Simulation summary

1. Al5As2InN4 (R3): DFT (r2SCAN) (remark: without LO-TO splitting) highest zone-center phonon 812 cm⁻¹
2. Co4Zn (I4/m), pressure: 8 GPa: PET-OMat-S (machine-learned potential) (remark: without LO-TO splitting) highest zone-center phonon 277 cm⁻¹
3. As2BIn3P2 (Amm2): DFT (PBEsol) (remark: without LO-TO splitting) highest zone-center phonon 537 cm⁻¹
4. S2V3 (I4/mmm), pressure: 1.5 GPa: rVV10 (remark: without LO-TO splitting) highest zone-center phonon 395 cm⁻¹
5. cobalt phosphoselenide (P2_13): DFT (r2SCAN) (remark: without LO-TO splitting) highest zone-center phonon 406 cm⁻¹
6. AsCd2I (I-42d), pressure: 2 GPa: hybrid DFT (HSE06) (remark: without LO-TO splitting) highest zone-center phonon 259 cm⁻¹
7. BaInSb (P3m1): PET-MAD-S 1.6 (machine-learned potential) (remark: without LO-TO splitting) highest zone-center phonon 134 cm⁻¹
8. magnesium metavanadate (C2/m): DFT (PBEsol) (remark: doubtful: this method may have relaxed the cell to another structure than the given one; without LO-TO splitting) highest zone-center phonon 1002 cm⁻¹; vs experimental value: highest zone-centre phonon 925 cm⁻¹ (powder, Raman)
9. Sr2CaPbTe4 (P2/m): DFT (r2SCAN) (remark: without LO-TO splitting) highest zone-center phonon 174 cm⁻¹
10. Cd3S2Te2Zn (Pmm2): Stillinger-Weber (force field) (remark: without LO-TO splitting) highest zone-center phonon 409 cm⁻¹
11. AgAsY (P-6m2): DFT (PBEsol) (remark: without LO-TO splitting) highest zone-center phonon 234 cm⁻¹
12. tellurium trioxide (P6_322): DFT (r2SCAN) (remark: without LO-TO splitting) highest zone-center phonon 814 cm⁻¹